First-principles data

* tetragonal HfTe4 in P4/mcc, No. 124: r2SCAN+rVV10 formation energy -0.6 eV per atom
* rhombohedral Mg3Ga2Se6 in R3, No. 146: the RPA on the volume (on r2SCAN's orbitals) volume by the RPA 25.99 Å³ per atom
* tetragonal ordered PbZr0.75Ti0.25O3 in I4mm, No. 107: r2SCANh volume 14 Å³ per atom
* monoclinic potassium chromium trifluoride in C2/m, No. 12: r2SCAN+U formation energy -2.9 eV per atom
* Sr2AlNbO6 in Fm-3m: r2SCAN shear modulus 117 GPa, Young's modulus 290 GPa
* Mg7SiN6 in Ibam: HSE06 calculated least direct gap 2.97 eV
* orthorhombic BaPt2In4 in Pnma, No. 62: r2SCAN bulk modulus 71 GPa
* spinel magnesium orthogermanate: a learned potential, at 300 K with vibrations, on a structure that the potential relaxed and DFT didn't volume at 300 K with vibrations by a learned potential 10.00 Å³ per atom; vs experiment: volume = 10.01 Å³/atom (diffraction)
* orthorhombic AlTi2O5 in Cmc21, No. 36: r2SCAN+U magnetic moment 0.0 μB per atom
* CaNbO3 in Pnma, (012) surface: r2SCAN (remark: perhaps lowered by a distortion) surface energy 1.3 J/m²
* MgAgSb in F-43m: r2SCAN formation energy -0.3 eV per atom
* AuInSe2 in R-3m: r2SCAN volume 28 Å³ per atom
* antipovite (Cu5O2(PO4)2): r2SCAN largest atomic moment 0.66 μB, magnetisation 0.00 T, lead of parallel spins over the best other order -22.6 meV per magnetic atom
* triclinic Na2HfSi2O7 in P-1, No. 2, (121) surface: r2SCAN surface energy 1.2 J/m²
* hexagonal Sc6CoGe2 in P-62m, No. 189: r2SCAN volume 20 Å³ per atom
* tetragonal tricalcium aluminate in I4/mmm, No. 139: r2SCAN magnetic moment 0.0 μB per atom
* tetragonal NbNi15Sb4 in P4/mmm, No. 123, (111) surface: r2SCAN work function 4.5 eV
* orthorhombic In2CrS4 in Imma, No. 74: r2SCAN volume 22 Å³ per atom
* monoclinic Ca5(BO3)3F in Cm, No. 8, (11-1) surface: r2SCAN surface energy 0.9 J/m²
* monoclinic Na2S4O6·2H2O in C2, No. 5: HSE06 calculated least direct gap 4.94 eV
* tetragonal HfCu in P4/nmm, No. 129: optB86b-vdW magnetic moment 0.0 μB per atom
* AlSiCN in P3m1: r2SCAN, harmonic lowest optical phonon at Γ (negative if imaginary) by r2SCAN 258 cm⁻¹, highest phonon at Γ without the LO shift by r2SCAN 801 cm⁻¹, lowest phonon among the waves that double the cell (negative if imaginary) by r2SCAN 159 cm⁻¹, most imaginary phonon (negative, or 0 if there is none) by r2SCAN 0 cm⁻¹, top of the phonon spectrum by r2SCAN 981 cm⁻¹, mean phonon frequency by r2SCAN 565 cm⁻¹
* orthorhombic NiVO4 in Cmcm, No. 63: r2SCAN+U density 4.30 g/cm³
* cubic Ag3Ni4ScO12 in Im-3, No. 204, (321) surface: r2SCAN surface energy 1.3 J/m²
* Hf2Ti3Ga4 in P21/c: r2SCAN calculated band gap 0.0 eV
* tetragonal KNi2S2 in I4/mmm, No. 139, (105) surface: r2SCAN work function 3.3 eV
* rhombohedral KInO2 in R-3m, No. 166, (10-17) surface: r2SCAN surface energy 0.7 J/m²
* trigonal HfNb2C3 in P-3m1, No. 164: r2SCAN bulk modulus 289 GPa
* orthorhombic Na2InCl5 in Cmcm, No. 63: r2SCAN+rVV10 volume 28 Å³ per atom
* trigonal YAl2Si2 in P-3m1, No. 164: r2SCAN, harmonic lowest optical phonon at Γ (negative if imaginary) by r2SCAN 153 cm⁻¹, highest phonon at Γ without the LO shift by r2SCAN 385 cm⁻¹, lowest phonon among the waves that double the cell (negative if imaginary) by r2SCAN 80 cm⁻¹, most imaginary phonon (negative, or 0 if there is none) by r2SCAN 0 cm⁻¹, top of the phonon spectrum by r2SCAN 393 cm⁻¹, mean phonon frequency by r2SCAN 244 cm⁻¹
* rhombohedral Bi2TeS2 in R-3m, No. 166: r2SCAN+rVV10 shear modulus 19 GPa, Young's modulus 48 GPa
* monoclinic Cs2Ba2O3 in P21/c, No. 14: r2SCAN magnetic moment 0.0 μB per atom